DFT results

crystal, space group, case, experiment, theory, remark, result
Mn3Co3Ga2, "R-3m, no. 166", -, -, PBE, doubtful, magnetic moment 0.31 μB/atom
PbSi2C2Sn, P3m1, -, -, PBEsol, -, mean atomic volume 17.3 Å^3/atom
CrPtS4, P2/m, "+1.5% uniaxial strain along [001], other dimensions held", -, PBE, -, magnetic moment 0.41 μB/atom
Ti4C3N, "Pm-3m, no. 221", -, -, PET-OMat-S (machine-learned potential), -, heat of formation -1.13 eV/atom
Li4CuFeO4, "P2/m, no. 10", -, -, revPBE, -, density of electronic states g(E) within roughly 0.2 eV on either side of the Fermi level 0.416 states/eV per atom; spin polarisation near the Fermi level -28.40 %; highest spin moment of any atom 2.076 μB
rock salt TiN, -, +2% biaxial strain in the (110) plane, unstrained TiN (Fm-3m): volume = 9.51 Å³/atom (diffraction), GFN1-xTB (tight binding), -, mean atomic volume 9.4 Å^3/atom
Sn2GeS3, "P-3m1, no. 164", -, -, SevenNet-l3i5 (machine-learned potential), -, heat of formation -0.34 eV/atom
ordered Mg0.5Zn0.5O, "P3m1, no. 156", -, -, LDA, -, mean atomic volume 11.6 Å^3/atom